Simulation summary

zinc-blende CdS (space group F-43m), +0.5% biaxial strain in the (110) plane; DFT (r2SCAN) (remark: without LO-TO splitting); ω_max(Γ): 228 cm-1 [experimental value: CdS (F-43m): highest zone-centre phonon 246 cm⁻¹ (film, 4.1 nm, 100 K, in situ resonant Raman)]
ScAuAg (space group I4mm); hybrid DFT (HSE06) (remark: without LO-TO splitting); ω_max(Γ): 219 cm-1
orthorhombic Sr₂Ru₄Ge₂AsP (space group Amm2, orthorhombic); MACE-MPA-0 (machine-learned potential) (remark: without LO-TO splitting); ω_max(Γ): 330 cm-1
AsNO (space group P32), on the lattice of PNO; DFT (r2SCAN) (remark: without LO-TO splitting); ω_max(Γ): 1052 cm-1
molybdenum trioxide-II, uniaxially strained by +1.5% along [001], zero transverse strain; r2SCAN+rVV10 (remark: without LO-TO splitting); ω_max(Γ): 1049 cm-1 [experimental value: unstrained MoO3 (orthorhombic alpha, Pnma): highest zone-centre phonon 994 cm⁻¹ (powder, micro-Raman)]
cubic Ba₂AuP (space group Fm-3m, cubic); DFT (r2SCAN) (remark: without LO-TO splitting); ω_max(Γ): 140 cm-1
VSi (space group Pnma), on the lattice of TiSi; PET-OMAD-S (machine-learned potential) (remark: without LO-TO splitting); ω_max(Γ): 416 cm-1
α-germanium telluride (space group R3m, rhombohedral), [0001], [1-100] shear strain component = +2.25%; DFT (r2SCAN) (remark: without LO-TO splitting); ω_max(Γ): 158 cm-1 [experimental value: unstrained GeTe (rhombohedral ferroelectric, R3m): highest zone-centre phonon 127 cm⁻¹ (Raman scattering)]
rhombohedral GeSiC₃ (space group R-3m, rhombohedral); r2SCAN+rVV10 (remark: without LO-TO splitting); ω_max(Γ): 1186 cm-1
monoclinic MgGeO₃ (magnesium metagermanate) (space group P2₁/m, monoclinic), +1.2% (001) biaxial strain; SevenNet-0+D3(BJ) (machine-learned potential) (remark: without LO-TO splitting); ω_max(Γ): 829 cm-1 [experimental value: unstrained MgGeO3 (R-3): highest zone-centre phonon 719 cm⁻¹ (powder, 293 K, Raman spectroscopy)]
In4N3P (space group P3m1); PET-OMat-S (machine-learned potential) (remark: without LO-TO splitting); ω_max(Γ): 518 cm-1
monoclinic N (nitrogen) (space group C2/c, monoclinic), P = 2 GPa; rVV10 (remark: without LO-TO splitting); ω_max(Γ): 2322 cm-1 [experimental value: N2 (Pa-3) at ambient pressure: highest zone-centre phonon 2328 cm⁻¹ (Raman)]
orthorhombic ScPdAg (space group Cmcm, orthorhombic); PET-MAD-S 1.6 (machine-learned potential) (remark: without LO-TO splitting); ω_max(Γ): 222 cm-1
rhombohedral Sr₂CuO₂F (space group R-3m, rhombohedral); DFT (r2SCAN) (remark: without LO-TO splitting); ω_max(Γ): 644 cm-1
cubic Ba₂HfZrO₆ (space group Fm-3m, cubic), -3% (001) biaxial strain, out-of-plane dimension fixed; MACE-MPA-0+D3(BJ) (machine-learned potential) (remark: without LO-TO splitting); ω_max(Γ): 872 cm-1
Y3LuCo4 (space group Cm); DFT (r2SCAN) (remark: without LO-TO splitting); ω_max(Γ): 281 cm-1
high-pressure clinoenstatite (MgSiO3) (space group C2/c); rigid-ion Morse (force field) (remark: without LO-TO splitting); ω_max(Γ): 1007 cm-1 [experimental value: MgSiO3 (R-3): highest zone-centre phonon 802 cm⁻¹ (powder, 293 K, Raman spectroscopy)]
tetragonal CsIF (space group I4/mmm, tetragonal); DFT-PBEsol (remark: without LO-TO splitting); ω_max(Γ): 252 cm-1
LaYPdZn (space group F-43m); DFT-PBEsol (remark: without LO-TO splitting); ω_max(Γ): 133 cm-1
hexagonal SnCdSe₂ (space group P6₃mc, hexagonal); rVV10 (remark: without LO-TO splitting); ω_max(Γ): 190 cm-1
orthorhombic Cd₄S₃Se (space group Pmm2, orthorhombic); DFT-PBEsol (remark: without LO-TO splitting); ω_max(Γ): 287 cm-1
tetragonal Cu₂AgAlS₄ (space group I-42m, tetragonal); PET-OMAD-S (machine-learned potential) (remark: without LO-TO splitting); ω_max(Γ): 433 cm-1
rhombohedral W₂NiAl₃ (space group R-3m, rhombohedral); CHGNet 0.3.0 (machine-learned potential) (remark: without LO-TO splitting); ω_max(Γ): 469 cm-1
triclinic AgAl₇ (space group P-1, triclinic); EAM (force field) (remark: without LO-TO splitting); ω_max(Γ): 295 cm-1